Simulation summary

With HSE06, we obtain for Mg2Zr2Li (I4/mmm) (remark: doubtful: it relaxed to a cell whose proportions differ from the given one's by over 8%) a density of electronic states g(E) within roughly 0.2 eV on either side of the Fermi level of 0.603 states/eV per atom, a G_VRH of 37.55 GPa, an E_Hill of 92.74 GPa, an elastic constant C11 of 97.13 GPa, an elastic constant C12 of 41.28 GPa and an elastic constant C13 of 43.91 GPa.
Calculations on CsScS2 (P63/mmc) with HISS yield a lowest optical phonon frequency at Γ (imaginary shown as negative) of 49.60 cm-1.
Calculations on rhombohedral InAl3Sb2As2 (R3m, No. 160) with PET-OMAD-S (machine-learned potential) yield a bulk modulus B of 55 GPa.
Calculations on monoclinic Nb5W (C2/m, No. 12) with PET-MAD-S 1.6 (machine-learned potential) yield a G_VRH of 22.50 GPa, an E_Hill of 63.57 GPa, a highest Γ-point phonon frequency of the simulation cell of 199.1 cm-1, a Poisson's ratio (Voigt–Reuss–Hill average) of 0.412, a polycrystalline longitudinal elastic wave velocity vl of 3.874 km/s and a polycrystalline transverse sound velocity of 1.495 km/s.
Calculations on hexagonal BaSi2 (P6_3mc, No. 186) with GGA-PBEsol (remark: doubtful: two programs disagree under PBEsol) yield an orientationally averaged unscreened plasma frequency of 1.905 eV.
With LDA, we obtain for tetragonal LaScAl2 (P4/mmm, No. 123) (remark: doubtful: it includes the strain energy of another functional's geometry) a ΔHf of -0.40 eV atom⁻¹.
With GGA-PBEsol, we obtain for MgYPdCu (F-43m) a volume of 18.2 A^3/atom.
With GGA-PBEsol, we obtain for orthorhombic AgLiTe (Pnma, No. 62) (in the NaLiTe lattice) (remark: doubtful) an average high-frequency dielectric constant of 8.742 and a mean long-wavelength refractive index of 2.957.
Calculations on LiHfRhGe (F-43m) with r²SCAN yield a conduction-band effective mass of 0.59 m₀.
With r²SCAN, we obtain for monoclinic Na2LiTaSSe3 (Cm, No. 8) (remark: doubtful) a hole eff. mass (directional harmonic avg.) of 3.331 m₀.
With HSE06, we obtain for rhombohedral LaNi2Mg (R-3m, No. 166) (in the LaNi2In lattice) a calculated electronic band gap of 0.00 eV.
With PBEsol+DMFT, we obtain for orthorhombic VSe2 (Pnma, No. 62) a maximum PM-phase persistent d-shell moment of 0.979 μB, a max. instantaneous d moment of 2.056 μB and a quasiparticle mass enhancement of 2.289.
Calculations on tetragonal CaPdAlSi2 (I-4m2, No. 119) with r²SCAN+SOC yield a ΔHf of -0.66 eV atom⁻¹.
With GGA-PBEsol, we obtain for tetragonal Ga4NAs2Sb (I-42m, No. 121) (at a pressure of 0.5 GPa) (remark: without LO-TO splitting) a top zone-centre optical mode of 527 cm-1.
With GGA-PBEsol, we obtain for TiCoAgCu (P4mm) (at 4 GPa) a volume of 13.1 A^3/atom.
Calculations on trigonal Y2Pt3RhAl2 (P3m1, No. 156) with LDA yield a ΔHf of -1.11 eV atom⁻¹.
With PBEsol+SOC, we obtain for orthorhombic Ti3Al (Pmmn, No. 59) a density of electronic states g(E) within roughly 0.2 eV on either side of the Fermi level of 0.988 states/eV per atom.
Calculations on orthorhombic CuGe2Bi3 (Imm2, No. 44) with r²SCAN yield a ΔHf of 0.24 eV atom⁻¹.
With rMS-RPBEl, we obtain for orthorhombic AgCuO2 (Pmmm, No. 47) a volume of 13.3 A^3/atom. Measurements on AgCuO2 (R-3m) find a volume of 12.39 Å³/atom (diffraction).
With GGA-PBEsol, we obtain for tetragonal Ag2InGaTe4 (I-42m, No. 121) a bulk modulus B of 47 GPa.
With AM05, we obtain for cubic MoZn3 (Pm-3m, No. 221) a calculated electronic band gap of 0.00 eV.
Calculations on CoAu2CuSn2 (Immm) with r²SCAN (remark: not the ground state; doubtful; without LO-TO splitting) yield a top zone-centre optical mode of 189 cm-1.
With GGA-PBEsol, we obtain for γ-Mg2GeO4 (under biaxial strain of -2% in the (001) plane) a calculated direct band gap of 3.371 eV. When Mg2GeO4 (spinel, Fd-3m) is measured, the optical gap is 5.1 eV (film, spectroscopic ellipsometry).
With HSE06, we obtain for orthorhombic ScCoIr2B2 (Cccm, No. 66) a polycrystalline transverse sound velocity of 3.312 km/s and a θD from the mean sound velocity of 481.6 K.